Simulation summary

Calculations on monoclinic PbCd5Te6 in C2/m with r2SCAN meta-GGA yield a formation energy per atom of -0.4 eV per atom.

Calculations on cubic perovskite AlLaO3 with DFT-LDA (remark: doubtful: it includes the strain energy of another functional's geometry) yield a structural energy difference relative to the Cmcm form of -107.1 meV atom⁻¹.

With DFT (PBEsol), we obtain for Sn2WMoS8 in Pmm2 a calculated energy band gap of 0.0 eV.

With r2SCAN meta-GGA, we obtain for tetragonal AlZn2Ni3 in P4/mmm (remark: doubtful: it includes the strain energy of another functional's geometry) a formation energy per atom of -0.4 eV per atom.

With optB88-vdW, we obtain for rhombohedral InBSb2 in R3m (at a pressure of 1.5 GPa) a V/N of 27 A^3/atom.

With MACE-MPA-0 (machine-learned potential), we obtain for Ba2LiScO4 in P4/mmm (+0.5% biaxial strain in the (001) plane) a V/N of 18 A^3/atom.

Calculations on tetragonal NbYO4 in P-4m2 (at a pressure of 20 GPa) with r2SCAN meta-GGA yield a calculated minimum direct band gap of 2.586 eV. As measured, NbYO4 (monoclinic fergusonite, C2/c) at ambient pressure has a band gap of 4.55 eV (powder, UV-vis diffuse reflectance).

Calculations on Ti3MoN2 in C2 with DFT (PBE) yield a cell parameter a of 5.907 Å, a unit-cell parameter b of 8.633 Å, a c-axis lattice parameter of 4.163 Å, a mass per unit volume of 5.896 g/cm^3 and a mean nearest-neighbour (NN) spacing of 2.028 Å.